When Mg$_{2}$YCu$_{2}$Ge$_{2}$ (magnesium yttrium copper germanide) (space group No. 166) is calculated with r2SCAN, the electronic density of states near the Fermi level (within about 0.4 eV) is 0.201 states/eV per atom.
We ran MS-PBEl on a (11-20) slab of ordered Ga$_{0.25}$Al$_{0.75}$As$_{0.75}$Sb$_{0.25}$ (space group No. 156) (thickness t = 8.2 Å) (remark: doubtful: it includes the strain energy of another functional's geometry) and found that its surface energy σ is 0.5 J m⁻².
We ran LDA on a (100) slab of NaAuO$_{2}$ (sodium gold oxide) (space group No. 63) (thickness t = 7.2 Å) and found that its ionization energy is 4.9 eV.
We ran PBEsol on an Ag-on-Hg substitution (Ag$_{Hg}$) (site 3 of 3) in ordered Cd$_{0.2}$Hg$_{0.6}$Zn$_{0.2}$S (space group No. 8) (1 out of 9) and found that its substitution energy is 0.7 eV.
When CdSn$_{4}$Te$_{5}$ (cadmium tin telluride) (space group No. 87) is calculated with PBEsol, the elastic constant C$_{33}$ is 123.0 GPa, the elastic constant C$_{44}$ is 14.15 GPa, the Voigt-Reuss-Hill Poisson ratio ν$_{VRH}$ is 0.284, the longitudinal acoustic velocity (polycrystalline average) is 3.466 km s⁻¹, the polycrystalline shear wave velocity is 1.903 km s⁻¹ and the elastic-constant Debye temperature T$_{D}$ is 202.8 K.
When a (100) slab of CuAsSe$_{2}$ (space group No. 33) (thickness t = 7.6 Å) is calculated with r2SCAN, the average nearest-neighbor distance is 2.327 Å, the film thickness t from the outermost nuclear positions is 5.672 Å and the closest atom–atom distance is 2.279 Å.
We ran PBEsol on a (001)-oriented film of VSiO$_{3}$ (slab thickness of about 10 Å, surface indexed in the ordered cell) (remark: not the ground state) and found that its electron work function is 4.3 eV.
In the lab, MgGeO3 (C2/c) shows a volume of 10.88 Å³/atom (293 K, diffraction). We ran HSE06 on post-perovskite MgGeO$_{3}$ (space group No. 63) and found that its V/N is 9 A^3/atom.
We ran HSE06 on a (10-10) slab of TiTaAl intermetallic (space group No. 194) (thickness t = 15.8 Å) (remark: doubtful: it includes the strain energy of another functional's geometry) and found that its surface energy σ is 2.7 J m⁻².
When a Pt-on-Fe substitution (Pt$_{Fe}$) in ordered Zr$_{0.5}$Ti$_{0.5}$FeIrAl (space group No. 115) (1 out of 8) is calculated with r²SCAN+rVV10 (remark: doubtful), the M$_{tot}$ per cell is 0.185 μB and the maximum local spin moment is 1.591 μB.
When As substituting for Si (site 2 of 5) in GeSi5 (space group P-6m2) (1 in 40) is calculated with PBEsol, the substitution energy is 0.3 eV.
We ran PET-OMat-S (machine-learned potential) on a Sc-on-Hf substitution (Sc$_{Hf}$) in HfGeO$_{4}$ (space group No. 125) (1 out of 8) and found that its substitution energy is 2.1 eV.